{"compound": "Ga2Rb2P2S9", "space_group": "No. 31", "method": "r²SCAN+rVV10", "bulk modulus [GPa]": 18}
{"compound": "MgCs2Te2", "space_group": "No. 72", "method": "HSE06", "theoretical band gap [eV]": 3.12}
{"compound": "YKGeSe4", "space_group": "No. 4", "method": "r²SCAN+rVV10 shifted to the HSE06 gap", "refractive index at long wavelengths": 2.40, "electronic permittivity": 5.74, "refractive index at 589 nm": 2.57, "birefringence at long wavelengths": 0.145, "birefringence at 589 nm": 0.200, "onset of direct absorption at 1 per μm [eV]": 2.72}
{"compound": "Bi2GaInAu4", "space_group": "No. 10", "method": "r2SCAN", "permittivity at 633 nm (ε1)": -23, "permittivity at 633 nm (ε2)": 16}
{"compound": "CrRbP2O7", "space_group": "No. 14", "method": "r²SCAN+U", "gap slope with pressure [meV/GPa]": 40.5, "theoretical gap slope with log volume [eV]": -2.69, "theoretical least direct gap slope with log volume [eV]": -2.74, "log moment slope with log volume": 0.03, "hydrostatic bulk modulus [GPa]": 66.5}
{"compound": "Al2CuBr8", "space_group": "No. 12", "method": "r²SCAN+U+rVV10", "energy above hull [meV/atom]": 12, "density [g/cm³]": 3.77}
{"compound": "BaLiB9O15", "space_group": "No. 161", "method": "r2SCAN", "mean Bader charge (Li) [e]": 0.92, "mean Bader charge (Ba) [e]": 1.75, "mean Bader charge (B) [e]": 2.43, "mean Bader charge (O) [e]": -1.64}
{"compound": "PuAgKS3", "space_group": "No. 63", "method": "r²SCAN+rVV10", "nearest neighbours (Ag–S) [Å]": 2.46, "nearest neighbours (Pu–S) [Å]": 2.72, "nearest neighbours (K–S) [Å]": 3.17}
{"compound": "Sn4Pd2Mn", "space_group": "No. 166", "method": "r2SCAN", "field gradient Vzz (Mn) [×10²¹ V/m²]": -5.80, "field gradient's asymmetry (Mn)": 0.00, "quadrupole coupling size (Mn) [MHz]": 46.3, "highest NQR line (Mn) [MHz]": 13.9, "field gradient Vzz (Pd) [×10²¹ V/m²]": -1.28, "field gradient's asymmetry (Pd)": 0.00}
{"compound": "Al2Pd3Hf", "space_group": "No. 164", "method": "r2SCAN", "colour CIELAB (L*)": 75, "colour CIELAB (a*)": -1, "colour CIELAB (b*)": 11, "colour CIELAB (C*)": 11}
{"compound": "C38H32F2N2Si2", "space_group": "P-1", "method": "r²SCAN+rVV10", "mean electron effective mass [electron masses]": 3.40}
{"compound": "Rh6CrW", "space_group": "No. 187", "method": "r2SCAN", "remark": "metallic, and in good metals electrons carry most of the heat", "bulk over shear modulus": 2.09, "longitudinal sound speed [km/s]": 5.90, "transverse sound speed [km/s]": 3.19, "mean sound speed [km/s]": 3.56, "Debye temperature [K]": 442, "minimum lattice thermal conductivity [W/(m K)]": 1.2}
{"compound": "V2CeO5", "space_group": "No. 63", "method": "r²SCAN+U", "net magnetic moment [μB per atom]": 0.00}
{"compound": "YbOsB2", "space_group": "Pnma", "method": "r2SCAN", "nearest neighbours (B–B) [Å]": 1.81, "nearest neighbours (Os–B) [Å]": 2.23, "nearest neighbours (Yb–B) [Å]": 2.58}
{"compound": "AlNi5B2", "space_group": "No. 71", "method": "r2SCAN", "field gradient Vzz (Al) [×10²¹ V/m²]": -1.27, "field gradient's asymmetry (Al)": 0.75, "quadrupole coupling size (Al) [MHz]": 4.50, "highest NQR line (Al) [MHz]": 1.24, "field gradient Vzz (B) [×10²¹ V/m²]": -0.37, "field gradient's asymmetry (B)": 0.24}
{"compound": "Ba2B6O9(OH)4", "space_group": "P21", "method": "r2SCAN", "gap slope with pressure [meV/GPa]": 98.9, "theoretical gap slope with log volume [eV]": -6.41, "theoretical least direct gap slope with log volume [eV]": -6.41, "hydrostatic bulk modulus [GPa]": 64.8}
{"compound": "Sc6BiSe5", "space_group": "No. 12", "method": "r2SCAN", "formation energy [eV per atom]": -1.62}
{"compound": "Sb17S27", "space_group": "No. 1", "system": "121Sb nuclear gamma resonance (NGR) spectrum", "method": "r²SCAN+rVV10", "mean isomer shift against InSb [mm/s]": -5.60}
{"compound": "SnZn8Au2", "space_group": "No. 12", "method": "r2SCAN", "electrons per atom (filled shells, Au 5d)": 9.8, "band centre from the Fermi level (filled shells, Au 5d) [eV]": -5.18, "electrons per atom (filled shells, Zn 3d)": 10, "band centre from the Fermi level (filled shells, Zn 3d) [eV]": -7.67, "electrons per atom (filled shells, Sn 5s)": 1.9, "band centre from the Fermi level (filled shells, Sn 5s) [eV]": -7.01}
{"compound": "FeMnFrF6", "space_group": "No. 74", "method": "r²SCAN+U", "mean Bader basin volume (Fr) [Å³]": 42.7, "mean Bader basin volume (Mn) [Å³]": 9.6, "mean Bader basin volume (Fe) [Å³]": 7.2, "mean Bader basin volume (F) [Å³]": 15.2}
{"compound": "Mn6MgSr8O20", "space_group": "No. 1", "method": "r²SCAN+U", "mean Bader charge (Sr) [e]": 1.61, "mean Bader charge (Mg) [e]": 1.72, "mean Bader charge (Mn) [e]": 1.89, "mean Bader charge (O) [e]": -1.30}
{"compound": "Pt2Ba6AsI3", "space_group": "No. 12", "method": "r²SCAN+rVV10", "mean Bader charge (Ba) [e]": 1.29, "mean Bader charge (Pt) [e]": -1.68, "mean Bader charge (As) [e]": -1.83, "mean Bader charge (I) [e]": -0.84}
{"compound": "Pd4Zr3Sc", "space_group": "No. 139", "method": "r2SCAN", "quadrupole coupling size (Pd) [MHz]": 21.8, "highest NQR line (Pd) [MHz]": 6.24}
{"compound": "Sn3Rh7B2", "space_group": "No. 65", "method": "r2SCAN", "nearest neighbours (Rh–B) [Å]": 2.03, "nearest neighbours (Rh–Sn) [Å]": 2.76}
{"compound": "CaZn2Sb2", "space_group": "P-3m1", "measured": "longitudinal speed of sound 3.9 km/s (on a polycrystal), transverse speed of sound 2.094 km/s (polycrystal), Debye temperature 234 K (trigonal CaAl2Si2 type, calorimetric, specific heat)", "method": "r²SCAN+rVV10", "bulk over shear modulus": 2.82, "longitudinal sound speed [km/s]": 3.76, "transverse sound speed [km/s]": 1.84, "mean sound speed [km/s]": 2.07, "Debye temperature [K]": 210, "minimum lattice thermal conductivity [W/(m K)]": 0.48}
{"compound": "C22H36N4O12", "space_group": "No. 2", "method": "HSE06", "theoretical least direct gap [eV]": 4.26, "theoretical band gap with spin-orbit coupling [eV]": 4.24}
{"compound": "FeMoVNb", "space_group": "No. 216", "method": "r2SCAN", "mean Bader basin volume (Nb) [Å³]": 14.7, "mean Bader basin volume (V) [Å³]": 11.2, "mean Bader basin volume (Mo) [Å³]": 18.5, "mean Bader basin volume (Fe) [Å³]": 14.5}
{"compound": "Al3Zn3Ag2", "space_group": "No. 12", "method": "r2SCAN", "reflectance (450 nm) [%]": 80, "reflectance (550 nm) [%]": 75, "reflectance (633 nm) [%]": 75, "reflectance (650 nm) [%]": 75}
{"compound": "V2MnBaO8", "space_group": "No. 12", "method": "r²SCAN+U", "mean Bader charge (Ba) [e]": 1.70, "mean Bader charge (Mn) [e]": 2.10, "mean Bader charge (V) [e]": 2.28, "mean Bader charge (O) [e]": -1.05}
{"compound": "SrPb2O2Te", "space_group": "P21/m", "method": "HSE06", "theoretical least direct gap [eV]": 1.93, "theoretical band gap with spin-orbit coupling [eV]": 1.69, "theoretical least direct gap with spin-orbit coupling [eV]": 1.72}
{"compound": "Tutton salt Rb2Mn(SeO4)2·6H2O", "measured": "size of the birefringence 0.0164 (monoclinic Tutton's salt, single crystal, at 589 nm)", "method": "r²SCAN+U shifted to the HSE06 gap", "refractive index at long wavelengths": 1.55, "electronic permittivity": 2.39, "refractive index at 589 nm": 1.56, "birefringence at long wavelengths": 0.010, "birefringence at 589 nm": 0.010, "Abbe number": 60}
{"compound": "Mn2BaGe2", "space_group": "No. 139", "method": "r2SCAN", "reflectance (450 nm) [%]": 44, "reflectance (550 nm) [%]": 48, "reflectance (633 nm) [%]": 48, "reflectance (650 nm) [%]": 48}